First-principles data

| compound | symmetry | case | functional | remark | result | experimental value |
|---|---|---|---|---|---|---|
| MgCd3SeTe3 | R3m, No. 160 | neutral point defect Cd_i, supercell size: 32 atoms | GW (G0W0@r2SCAN) | - | calculated widest gap near the Fermi level 0.447 eV; calculated gap between filled and empty levels 0.440 eV | - |
| In6AlPSb6 | P1, No. 1 | neutral point defect v_In (site 2 of 6), supercell size: 28 atoms | r2SCAN+D3(BJ) | - | calculated widest gap near the Fermi level 0.420 eV; calculated gap between filled and empty levels 0.000 eV | - |
| double perovskite MgLa2GeO6 | - | point defect Cu_Mg, substituted fraction x = 1/4 | PBEsol | - | calculated widest gap near the Fermi level 2.909 eV; calculated gap between filled and empty levels 0.000 eV | - |
| Sn3GeSe4 | Pm, No. 6 | - | HSE06 | - | calculated widest gap near the Fermi level 0.963 eV; calculated gap between filled and empty levels 0.963 eV | - |
| Sr2GeSe4 | Ama2, No. 40 | point defect Bi_Se (3-fold site), substituted fraction x = 1/16 | LDA | doubtful | calculated widest gap near the Fermi level 0.658 eV | undoped Sr2GeSe4 (Ama2): band gap 2.0 eV (optical) |
| indium chromium sulfide InCrS3 | - | neutral point defect v_In in a sheet, supercell size: 20 atoms | HISS | doubtful | calculated widest gap near the Fermi level 0.777 eV; calculated gap between filled and empty levels 0.777 eV; net spin moment of the cell 9 μB; largest spin moment on one atom 3.050 μB | - |
| potassium lithium thorium sulfide K2Li2ThS4 | C2/m, No. 12 | point defect Ca_K, substituted fraction x = 1/8 | HSE06 | doubtful: the k-mesh, or the interpolation on it, may be too coarse | calculated widest gap near the Fermi level 2.724 eV; net spin moment of the cell 0.500 μB; largest spin moment on one atom 0.039 μB | - |
| GeSi7 | P-4m2 | Sb substituting for Ge, 1 in 4 | GFN1-xTB (tight binding) | - | calculated widest gap near the Fermi level 0.258 eV; calculated gap between filled and empty levels 0.000 eV | - |
| gallium aluminum oxide GaAlO3 | Cm, No. 8 | - | r2SCANh | - | calculated widest gap near the Fermi level 4.634 eV; calculated gap between filled and empty levels 4.634 eV | GaAlO3 (alloy, R-3c): band gap 6.45 eV (film, XPS energy-loss onset) |
| HfSn3S5Se3 | Cm, No. 8 | - | HSE06 | - | calculated widest gap near the Fermi level 1.104 eV; calculated gap between filled and empty levels 1.104 eV | - |
| Mo2RuSe4 | P-1 | - | PBEsol | - | calculated widest gap near the Fermi level 0.340 eV; calculated gap between filled and empty levels 0.340 eV | Mo2RuSe4 (Chevrel phase, R-3): band gap 1.3 eV |
| Ga6Te3Se2S | Cm, No. 8 | neutral point defect v_Se (site 2 of 2), supercell size: 36 atoms | HSE06+D3(BJ) | - | calculated widest gap near the Fermi level 0.671 eV; calculated gap between filled and empty levels 0.671 eV | - |